[HSE06+D3] Zn3P2S8 [P-4n2]: theoretical least direct gap = 3.42 eV [expt.: band gap 3.12 eV (optical)]
[QSGW with the vertex] orthorhombic Na2ZnSn2S6 [Fdd2, orthorhombic], on the r2SCAN+rVV10 structure: theoretical least direct gap = 3.72 eV [expt.: band gap 2.71 eV (orthorhombic)]
[G₀W₀@r2SCAN+U] Fe2B2O5 [P-1], on the r2SCAN+U structure: theoretical least direct gap = 4.40 eV [expt.: band gap 3.6 eV (absorption edge from diffuse reflectance)]
[B3LYP] orthorhombic CsDyCdSe3 [Cmcm, orthorhombic], on the r2SCAN+rVV10 structure (remark: 4f levels left out): theoretical least direct gap = 3.45 eV [expt.: band gap 2.51 eV (single crystal, (001) face)]